DFT results

tetragonal BaLaSn2O6 (barium lanthanum tin oxide) (P4/mmm) / MS2 / calculated band gap: 0.00 eV
orthorhombic PtNi intermetallic (Pmmn), +2% axial strain in the [001] direction / GGA-PBEsol / magnetic moment: 0.53 μB per atom; vs experiment: unstrained Ni0.5Pt0.5 (alloy, Fm-3m): saturation moment per atom = 0.22 μB (average moment per atom)
CaSnSb2O8 (C2/m), on the lattice of SrSnSb2O8 / r²SCAN (remark: doubtful) / hole mass (harmonic mean over directions): 2.606 m_e
trigonal Na2PtC6N6 (P-31m), (0001)-plane biaxial strain: +1.5% / r²SCAN / energy relative to the unstrained cell: 0.284 meV/atom / mean in-plane stress, positive in tension: 0.334 GPa
rhombohedral AgCu2Al4 intermetallic (R-3m), at 6 GPa / OFR2 / calculated band gap: 0.00 eV
rhombohedral BiNi2GaO6 (bismuth nickel gallium oxide) (R3), (11-20)-plane biaxial strain: -1.2% / HSEsol / calculated band gap: 1.08 eV
tetragonal Ti2Cu3 intermetallic (I4/mmm), sheared by +0.75% between the [001] and [100] axes / HSE06 (remark: doubtful) / energy relative to the unstrained cell: 0.185 meV/atom / shear stress: 0.557 GPa
monoclinic C6H9N3S2 (P21), (001)-plane biaxial strain: -3% / LDA / hole mass (harmonic mean over directions): 3.772 m_e